Simulation summary

[PET-OMat-S+D3(BJ) (machine-learned potential)] InGaAlN3 (Cm): ΘD (elastic) = 560.0 K
[DFT (PBEsol)] HfTiN2 (P4/mmm): minimum optical phonon frequency ω_min at the Γ point (imaginary modes negative) = 208.0 1/cm
[DFT (r2SCAN)] Fe3 O6 Te1 (R3): N(E) within ~0.2 eV of EF = 0.780 states/eV per atom, near-EF spin polarization = -12.79 %, maximum atom-resolved spin moment = 3.930 μ_B
[WC] Al2AsSb (P3m1), on the lattice of Ga2AsSb: computed band gap = 0.31 eV
[DFT (PBEsol)] chalcopyrite LiInTe2 (I-42d): volume = 32.4 A^3/atom
[PBE+D3(BJ)] LuOI (P4/nmm), -2% biaxial strain in the (001) plane: volume = 21.9 A^3/atom [experimental value: unstrained LuOI (P4/nmm): volume 22.80 Å³/atom (293 K, diffraction)]
[DFT (PBEsol)] Pt1 Ti1 (P4/mmm): volume = 15.3 A^3/atom [experimental value: Pt1 Ti1 (Pm-3m): volume 16.26 Å³/atom (diffraction)]
[HSE03] Ag2GaAlS4 (Aem2): computed band gap = 1.30 eV